r²SCAN gives In2Al2P3Sb in Pmm2, #25 a lowest optical phonon frequency at Γ (imaginary shown as negative) of 50.20 cm⁻¹, a lattice thermal conductivity (κxx + κyy + κzz)/3 at room temperature of 18.11 W/(m·K) and a Tr(κL)/3 at room temperature with zero isotopic mass variance of 18.21 W/(m·K).

WC gives ScSbO4 in P21/c, #14 (remark: doubtful: it includes the strain energy of another functional's geometry) a formation energy per atom of -2.42 eV/atom.

MS2 predicts that RbLi2SbBr6 in R-3, #148 has a formation energy per atom of -1.35 eV/atom.

vdW-DF-cx predicts that Ga5N2As3 in R3m (remark: doubtful: it includes the strain energy of another functional's geometry) has a formation energy per atom of -0.12 eV/atom.

SevenNet-l3i5+D3(BJ) (machine-learned potential) gives AuNbF6 in Fm-3m, #225 a formation energy per atom of -2.27 eV/atom.

When NaNO2 (Imm2) is measured, the optical gap is 3.14 eV (293.15 K, optical absorption edge). GAM gives ferroelectric NaNO2 a theoretical Eg^dir of 2.726 eV.

DFT-LDA predicts that Ta10MoW in C2/m (-0.75% biaxial strain in the (001) plane) has a N(E) within ~0.4 eV of EF of 1.113 states/eV per atom.

HSE gives scheelite-type LaAsO4 a volume per atom of 13.3 Å^3/atom.